Calculations on the neutral O self-interstitial (O_i) in rutile GeO2 (supercell of 24 atoms) with HSE06@PBE yield a calculated width of the largest electronic gap close to E_F of 3.039 eV and a calculated HOMO-LUMO energy gap ΔE_HL of 3.039 eV. In experiments on undoped GeO2 (rutile, P42/mnm), the optical gap is 5.35 eV (direct-allowed transition).

Calculations on SnBaO3 [Cmmm, no. 65] ((110) biaxial strain, ε_∥ = -1.2%) with PBE0@PBE yield a calculated width of the largest electronic gap close to E_F of 2.991 eV and a calculated HOMO-LUMO energy gap ΔE_HL of 2.991 eV. In the lab, unstrained SnBaO3 (perovskite, Pm-3m) shows a band gap of 3.2 eV.

Calculations on a substitutional C impurity at the N site (CN) (site 1 of 3) in SrSi6N8 [Imm2, no. 44] (6.25% C-doped) with HSE06@PBE (remark: doubtful) yield a calculated width of the largest electronic gap close to E_F of 1.891 eV. Experimentally, undoped SrSi6N8 (Imm2) has a band gap of 3.6 eV (powder, diffuse reflectance edge).

With GGA-PBE, we obtain for Al substituting for Cd (site 2 of 4) in Cd4SeTe3 [Pm] (1 in 16) a calculated width of the largest electronic gap close to E_F of 0.375 eV and a calculated HOMO-LUMO energy gap ΔE_HL of 0.000 eV.

With HSE06@PBE, we obtain for a neutral vacancy on the Te sublattice (VTe) in Mo2Se3Te [Pmm2, no. 25] (supercell of 24 atoms) a calculated width of the largest electronic gap close to E_F of 0.689 eV and a calculated HOMO-LUMO energy gap ΔE_HL of 0.689 eV. Experiment gives Mo2Se3Te (alloy, P63/mmc) an optical gap of 1.42 eV (1 layer, photoluminescence peak).

With HSE06@PBE, we obtain for BiLaO3 [R3c, no. 161] a calculated width of the largest electronic gap close to E_F of 4.332 eV and a calculated HOMO-LUMO energy gap ΔE_HL of 4.332 eV.

Calculations on a substitutional Ag impurity at the Sr site (AgSr) in cubic SrF2 (1 in every 8 substituted) with HSE06@PBE yield a calculated width of the largest electronic gap close to E_F of 4.671 eV, a calculated HOMO-LUMO energy gap ΔE_HL of 2.522 eV, a cell spin magnetic moment of 1 μB and a highest spin magnetic moment among all atomic sites of 0.575 μB.

With r²SCAN0, we obtain for ZnHgTe2 [P63mc, no. 186] a calculated width of the largest electronic gap close to E_F of 1.692 eV and a calculated HOMO-LUMO energy gap ΔE_HL of 1.692 eV.

Calculations on SnGe3Si2N8 [Pm, no. 6] with optB86b-vdW yield a calculated width of the largest electronic gap close to E_F of 2.265 eV and a calculated HOMO-LUMO energy gap ΔE_HL of 2.265 eV.

With LDA, we obtain for WSeTe [P-3m1, no. 164] a calculated width of the largest electronic gap close to E_F of 0.625 eV and a calculated HOMO-LUMO energy gap ΔE_HL of 0.625 eV.

Calculations on a neutral vacancy on the Sb sublattice (VSb) (site 1 of 4) in a sheet of Bi2Sb4Te9 (supercell of 30 atoms) with r²SCAN yield a calculated width of the largest electronic gap close to E_F of 0.876 eV and a calculated HOMO-LUMO energy gap ΔE_HL of 0.000 eV.

Calculations on Al2AsP [P-4m2, no. 115] with HSE yield a calculated width of the largest electronic gap close to E_F of 1.948 eV and a calculated HOMO-LUMO energy gap ΔE_HL of 1.948 eV.

Calculations on a substitutional Sb impurity at the Sn site (SbSn) in SnSi4C5 [I-4m2, no. 119] (1 in every 5 substituted) with GFN1-xTB (tight binding) yield a calculated width of the largest electronic gap close to E_F of 1.809 eV and a calculated HOMO-LUMO energy gap ΔE_HL of 0.000 eV.

With GGA-PBE, we obtain for a substitutional O impurity at the N site (ON) (site 1 of 4) in InSc5N6 [Cmmm, no. 65] (1 in every 12 substituted) a calculated width of the largest electronic gap close to E_F of 0.480 eV and a calculated HOMO-LUMO energy gap ΔE_HL of 0.000 eV.

Calculations on neutral antisite Nb on the Al sublattice (NbAl) (site 2 of 2) in Nb3TaAl4O16 [Immm, no. 71] (supercell of 24 atoms) with LDA yield a calculated width of the largest electronic gap close to E_F of 1.361 eV and a calculated HOMO-LUMO energy gap ΔE_HL of 0.373 eV.

With GGA-PBEsol, we obtain for a neutral vacancy on the O sublattice (VO) (site 2 of 2) in SiO2 [P6322, no. 182] (supercell of 36 atoms) a calculated width of the largest electronic gap close to E_F of 5.323 eV and a calculated HOMO-LUMO energy gap ΔE_HL of 5.323 eV. In experiments on undoped SiO2 (amorphous, fused silica), the band gap is 9.0 eV (298 K).